Calculated properties

PW91 predicts that KNaPt₄S₃Se₃ [No. 8] (+1.6% biaxial strain in the (001) plane, other dimensions held) has a calculated direct band gap of 0.983 eV. WC gives Hf₃O₈Si [No. 115] a calculated direct band gap of 1.888 eV. PBE+U gives Mn₃O₆TlV [No. 8] a net magnetization of 0.00 Bohr magnetons per atom. GW (G₀W₀@PBE) gives ordered Sc₀.₅In₀.₅N [No. 166] (+2% biaxial strain in the (0001) plane, other dimensions held) a calculated direct band gap of 2.554 eV. RPBE gives iron digermanide [No. 69] (-1% biaxial strain in the (110) plane) a net magnetization of 0.00 Bohr magnetons per atom. GFN1-xTB (tight binding) gives ordered AlP₀.₂As₀.₈ [No. 160] a B0 of 68 GPa. non-SCC DFTB (tight binding) predicts that willemite-II silicon nitride has a B0 of 346 GPa. Experiment gives Si3N4 (P63/m) a bulk modulus of 270 GPa (equation of state). DFT-PBEsol gives CSi₂ [No. 139] a crystallographic density Dx of 2.368 g cm⁻³, a mean NN distance of 1.745 Å, a unit cell dimension a of 3.307 Å, a lattice parameter c of 8.742 Å and a mean distance d_avg of the 14 nearest atoms from the C site of 3.204 Å.